Simulation summary

| crystal | symmetry | system | observed | functional | remark | result |
|---|---|---|---|---|---|---|
| In4Hf2SnO12 | P1 | - | - | DFT (PBEsol) | - | optical transition energy (median) 7.931 eV; enthalpy of mixing ΔH_mix from the P1 end members In₄Sn₃O₁₂ and In₄Hf₃O₁₂ 8.873 meV atom⁻¹ |
| rhombohedral I₂KTl(112̄0) surface | R3̄m, No. 166 | 7.4-Å-thick slab | - | DFT-LDA | - | electron affinity χ 2.78 eV |
| trigonal In₆SSe₅ | P3m1, No. 156 | cadmium dopant on an indium site (Cd_In) (site 2 of 6), 1 out of 18 | - | HSE06+D3(BJ) | - | calculated widest band gap in the vicinity of the Fermi level 0.721 eV; calculated ε(lowest unoccupied) − ε(highest occupied) 0.000 eV; maximum local spin moment 0.106 μB |
| monoclinic Br₂Cl₂FrK₂Rb | P2/m, No. 10 | - | - | PET-MAD-S 1.6 (machine-learned potential) | - | transverse sound velocity vt of the polycrystalline aggregate 1.589 km/s; θD^el 155.3 K |
| NiI3 | R-3 | sheet, 1 layer | - | DFT-LDA | - | spin polarization near EF 86.77 %; maximum local spin moment 0.623 μB |
| monoclinic BaFSbSe₂ | P2₁/c, No. 14 | atomically thin sheet, 1L | - | HSE06+D3 | - | calculated band gap 2.21 eV |
| rhombohedral CdSe₄Sn₃ | R3̄m, No. 166 | neutral interstitial copper (Cuᵢ), 32 atoms per supercell, pure elements as reference | - | DFT (PBEsol) | - | defect formation energy 0.89 eV |
| orthorhombic AuPt₄Zn₃ | Fmm2, No. 42 | - | - | r²SCAN+SOC | - | volume 14.9 Å³ per atom |
| orthorhombic Al₈AsN₂P₄Sb | Fmm2, No. 42 | - | - | HSE06 hybrid DFT | - | calculated band gap 0.82 eV |
| monoclinic IrPSb(010) surface | P2₁/c, No. 14 | 12.3-Å-thick slab | - | r2SCAN meta-GGA | - | electron affinity χ 4.77 eV |
| tetragonal CuPd₃Sr₂Zn₄ | P4̄m2, No. 115 | - | - | PET-MAD-S 1.6 (machine-learned potential) | - | second-order elastic constant C44 17.22 GPa; Poisson's ratio (Voigt–Reuss–Hill average) 0.393 |
| tetragonal Cu₅S₄ | I4̄2m, No. 121 | neutral copper vacancy defect (Vac_Cu) (site 2 of 3), Cu-rich environment, 36 atoms per supercell | - | DFT (PBEsol) | - | defect formation energy 1.35 eV |
| HfSiO4 | I41/amd | Cd substituting for Si, 1 in 6 | - | PBEsol+SOC | - | net spin magnetic moment per cell 1.999 μB; maximum local spin moment 0.393 μB; magnitude of the largest atomic orbital magnetic moment 0.007 μB |
| hexagonal Ge₂Ru₆Si | P6̄2m, No. 189 | - | - | HSE06 hybrid DFT | - | volume 13.3 Å³ per atom |
| trigonal Au₂KTe₂Tl | P3̄m1, No. 164 | - | - | PET-MAD-S 1.6 (machine-learned potential) | - | ΔHf -0.50 eV per atom |
| tetragonal In₉Mg₂Sn | P4/mmm, No. 123 | neutral indium vacancy defect (Vac_In) (site 2 of 4), 24-atom simulation cell | - | DFT (PBEsol) | - | DOS within ~0.4 eV of EF 0.448 states/eV per atom |
| orthorhombic calcium titanium trioxide | - | scandium dopant on a titanium site (Sc_Ti), 1 out of 8 | - | r2SCAN meta-GGA | - | substitution energy E_sub 2.18 eV |
| monoclinic MgGeO₃ (magnesium metagermanate) | P2₁/m, No. 11 | - | MgGeO3 (R-3): highest zone-centre phonon 722 cm⁻¹ (powder, Raman and infrared spectroscopy) | MACE-MPA-0+D3(BJ) (machine-learned potential) | without LO-TO splitting | maximum zone-center phonon frequency (no LO-TO splitting) 813 cm^-1 |
| monoclinic Fe₂Mn₂Ni | Cm, No. 8 | - | - | r2SCAN meta-GGA | - | volume 10.2 Å³ per atom |
| Sc4SeS3 | P63/mmc | neutral S vacancy (site 2 of 2), 48-atom cell | - | r2SCAN meta-GGA | - | average outward displacement of the defect's nearest neighbors 0.047 Å; maximum atomic displacement in the host lattice 0.081 Å |
| cubic AuCa₄Mg | F4̄3m, No. 216 | - | - | DFT (PBEsol) | - | DOS within ~0.4 eV of EF 0.939 states/eV per atom; Voigt–Reuss–Hill shear modulus 11.50 GPa; isotropic Young's modulus in the Voigt–Reuss–Hill (VRH) scheme 30.53 GPa; second-order elastic constant C11 48.47 GPa; second-order elastic constant C12 19.90 GPa; second-order elastic constant C44 9.95 GPa |
| hexagonal AuCoS₂ | P6₃/mmc, No. 194 | iridium dopant on a cobalt site (Ir_Co), 1 out of 8 | - | r2SCAN meta-GGA | - | substitution energy E_sub 0.24 eV |
| TlCuTiTe3 | P21/m | - | - | r²SCAN+SOC | doubtful: it includes the strain energy of another functional's geometry | ΔHf -0.53 eV per atom |
| Mg3CuO4 | Pm-3m | - | - | HSE06 hybrid DFT | doubtful: it includes the strain energy of another functional's geometry | ΔHf -2.22 eV per atom |